We ran r²SCAN on cubic sodium tantalum oxide Na3TaO4 [I-43m] and found that its bulk elastic modulus is 74 GPa.

When tetragonal LiTlMg2Zn4S8 [P-4] is calculated with r2SCAN+rVV10, the bulk elastic modulus is 64 GPa.

We ran r²SCAN on tetragonal HfTiGa4 intermetallic [I-4m2] and found that its bulk elastic modulus is 116 GPa.

We ran r²SCAN on LiCoAl2 [Fm-3m] and found that its bulk elastic modulus is 113 GPa.

When cubic sodium magnesium indium telluride NaMg3InTe5 [P2_13] is calculated with PBEsol, the bulk elastic modulus is 24 GPa.

When hexagonal Zr6AuBi2 intermetallic [P-62m] is calculated with r2SCAN+rVV10, the bulk elastic modulus is 117 GPa.

We ran r2SCAN+rVV10 on rhombohedral zirconium lead carbide Zr3Pb2C2 [R-3m] and found that its bulk elastic modulus is 116 GPa.

We ran r²SCAN on triclinic TiGe2NbO6 [P1] and found that its bulk elastic modulus is 35 GPa.

When monoclinic Ni(NO3)2 [P2_1/c] is calculated with r2SCAN+U, the bulk elastic modulus is 41 GPa.

When triclinic Ni3Pd2Au intermetallic [P-1] is calculated with r²SCAN, the bulk elastic modulus is 180 GPa.

We ran r2SCAN+rVV10 on orthorhombic aluminum tantalum tungsten oxide AlTaWO6 [Cmmm] and found that its bulk elastic modulus is 266 GPa.

When rhombohedral Zr3InC2Sb [R3m] is calculated with PBEsol, the bulk elastic modulus is 130 GPa.

We ran r²SCAN on rhombohedral zirconium beryllium antimonide Zr2Be2Sb [R-3m] and found that its bulk elastic modulus is 110 GPa.

We ran r²SCAN on orthorhombic Ba6Mg2MnThMo2O18 [Immm] and found that its bulk elastic modulus is 132 GPa.

We ran r²SCAN on C15 CaAl2 [Fd-3m] and found that its bulk elastic modulus is 61 GPa. When it is measured, the bulk modulus is 47 GPa.

We ran r²SCAN on tetragonal Zr9Si7O32 [I-42m] and found that its bulk elastic modulus is 219 GPa.

When rhombohedral Ti4Fe3Co intermetallic [R-3m] is calculated with r²SCAN, the bulk elastic modulus is 143 GPa.

When monoclinic Sr9Ge2S8 [P2] is calculated with r²SCAN, the bulk elastic modulus is 41 GPa.

We ran r²SCAN on Y2ThSiON4 [I4/mcm] and found that its bulk elastic modulus is 198 GPa.

We ran r2SCAN+rVV10 on cubic Ca4N2Se [Fd-3m] and found that its bulk elastic modulus is 62 GPa.

When In7AsP6 [R3] is calculated with r2SCAN+rVV10, the bulk elastic modulus is 69 GPa.

We ran r²SCAN on rhombohedral SnGe3O6 [R3] and found that its bulk elastic modulus is 40 GPa.

When trigonal SrLuMgGa2Se6F [P312] is calculated with r2SCAN+rVV10, the bulk elastic modulus is 48 GPa.

When orthorhombic magnesium beryllium selenide MgBe2Se3 [Imm2] is calculated with r2SCAN+rVV10, the bulk elastic modulus is 69 GPa.

We ran r2SCAN+rVV10 on orthorhombic Pd3Cu2Au4Sn intermetallic [Pmmm] and found that its bulk elastic modulus is 170 GPa.

We ran r²SCAN on triclinic KNa7GdGa5Ge6O24(BH4)2 [P1] and found that its bulk elastic modulus is 47 GPa.

When cubic LiPtIn2 intermetallic [Fm-3m] is calculated with r2SCAN+rVV10, the bulk elastic modulus is 107 GPa.

When tetragonal yttrium nickel silicide YNi6Si6 [P-4b2] is calculated with r²SCAN, the bulk elastic modulus is 183 GPa.

We ran PBEsol on hexagonal hafnium titanium indium boride Hf3Ti3In2B [P-62m] and found that its bulk elastic modulus is 119 GPa.

When orthorhombic Ba3SiO [Cmcm] is calculated with r2SCAN+rVV10, the bulk elastic modulus is 36 GPa.

When Hf3TaWSi3N [P-31m] is calculated with PBEsol, the bulk elastic modulus is 214 GPa.

We ran r²SCAN on TaN [P-6m2] and found that its bulk elastic modulus is 346 GPa. Experimentally, TaN (P-62m) has a bulk modulus of 288 GPa (powder, synchrotron X-ray diffraction in a diamond anvil cell).